GGA-PBE predicts that a (001) film of InP (about 14 Å thick) has an E_vac − EF of 4.6 eV.

GGA-PBEsol gives a (100) slab of ordered Sc0.8Al0.2N [C2/m] (13.5-Å-thick slab) an E_vac − EF of 3.3 eV.

PW91 predicts that a (11-20) slab of TiAs [P63/mmc] (3.7-Å-thick slab) has an E_vac − EF of 4.8 eV.

DFT-LDA gives the (010) surface of PtPdTe4 [P21/c] (10.2 Å film) an E_vac − EF of 4.7 eV.

DFT-LDA predicts that a (010) slab of ordered NiGe0.5Si0.5 [Pmn21] (16.0-Å-thick slab) has an E_vac − EF of 4.9 eV.

GGA-PBEsol predicts that a (001) film of HfC (roughly 12 angstroms thick) has an E_vac − EF of 4.3 eV.

GGA-PBE gives a (11-20) slab of Co2NiSi6 [P-3m1] (7.5-Å-thick slab) an E_vac − EF of 4.8 eV.

r²SCAN gives a sheet of TaWS4 an E_vac − EF of 6.0 eV.

r²SCAN gives a (11-20) slab of Mo2N [R-3m] (4.4-Å-thick slab) an E_vac − EF of 3.9 eV. Measurements on Mo2N (phase not stated) find a work function of 5.33 eV.

GGA-PBE gives the (100) surface of Pd2GeSi [Pmn21] (3.5 Å film) an E_vac − EF of 4.9 eV.

optB88-vdW predicts that the (010) surface of PtNiSi2 [Pmc21] (17.6 Å film) has an E_vac − EF of 4.7 eV.

GGA-PBEsol gives a (11-20) slab of HfTaN2 [P-6m2] (4.5-Å-thick slab) an E_vac − EF of 4.0 eV.

GGA-PBE gives the (10-10) surface of WN [P63mc] (5.0 Å film) an E_vac − EF of 5.0 eV. Experimentally, WN (phase not stated) has a work function of 5 eV (capacitor top electrode material).

r²SCAN predicts that a (10-10) slab of δ′-NbN (7.7-Å-thick slab) has an E_vac − EF of 3.6 eV. As measured, NbN (phase not stated) has a work function of 3.92 eV.

GGA-PBEsol gives a sheet of 3R-NbSe2 [R3m] (4 ML) an E_vac − EF of 5.6 eV. Experiment gives NbSe2 (P63/mmc) a work function of 5.9 eV.